Simulation summary

Hf4Fe3Co (space group Pmmm) was studied in optPBE-vdW, where its density of states within about 0.2 eV of the Fermi energy equals 0.602 states/eV per atom, its DOS spin polarization near EF equals 41.24 % and its largest local magnetic moment (spin contribution) equals 0.584 μ_B.

Ta₆NiAl (space group Pm3̄) was studied in hybrid DFT (HSE06), where its computed band gap Eg equals 0.00 eV.

Within PET-OMat-S (machine-learned potential), Sc₃RuCoAl₃Ga (space group Pm) (Pm-type order, 33% pairs of dissimilar atoms) is found to have an E_form of -0.55 eV/atom.

PdNi₃ (space group Imm2) (ferromagnetic) was studied in DFT (LDA), where its net spin moment equals 0.55 μB per atom. Measurements on Ni0.75Pd0.25 (alloy, Fm-3m) find a saturation moment per atom of 0.59 μB.

LiRuPb₂O₆ (space group R3) was studied in MS-B86bl, where its net spin moment equals 0.13 μB per atom.

Within hybrid DFT (HSE06), CsTlCu₂Br₄ (space group I222) (remark: doubtful: it relaxed to a cell whose proportions differ from the given one's by over 8%) is found to have a mean atomic volume of 37.7 A^3/atom.

NbAlRu (space group Pmma) was studied in SCAN+rVV10, where its computed band gap Eg equals 0.00 eV.

Within hybrid DFT (HSE06), Cs3SbO4 (space group Imm2) (remark: doubtful: two programs disagree under PBEsol) is found to have an avg. NN distance at the Sb site (4 neighbors) of 1.886 Å.

Ba3Li3CdAu4 (space group Cm) was studied in DFT-PBEsol (remark: doubtful), where its mean atomic volume equals 25.3 A^3/atom.

Co₂In (space group P6₃/mmc) was studied in OFR2, where its density of states within about 0.2 eV of the Fermi energy equals 1.679 states/eV per atom, its DOS spin polarization near EF equals -71.68 % and its largest local magnetic moment (spin contribution) equals 1.704 μ_B.

MoCu₃S₄ (space group P4̄2m) was studied in SevenNet-0 (machine-learned potential), where its ΔE relative to the P4̄3m configuration equals 158.3 meV atom⁻¹.

Within r²SCAN+rVV10, Ga₂SeTe₂ (space group R3m) is found to have a mean atomic volume of 25.6 A^3/atom.

Nb₅CN₄ (space group R3̄m) (pressure: 20 GPa) was studied in hybrid DFT (HSE06), where its density of states within about 0.2 eV of the Fermi energy equals 0.369 states/eV per atom.

Within DFT-PBEsol, Mn₂ZnAu₃ (space group Cmmm) is found to have a ρ_calc of 13.72 g/cc, an average nearest-neighbour interatomic distance of 2.694 Å, a cell parameter a of 4.609 Å, a b-axis length of 13.85 Å, a lattice parameter c of 2.905 Å and an avg. NN distance at the Zn site (12 neighbors) of 2.836 Å.

CaNiCl₆ (space group R3̄) was studied in DFT (r2SCAN), where its E_form equals -1.27 eV/atom.

SrInAlS₄ (space group P4/nbm) was studied in hybrid DFT (HSE06), where its computed band gap Eg equals 3.27 eV.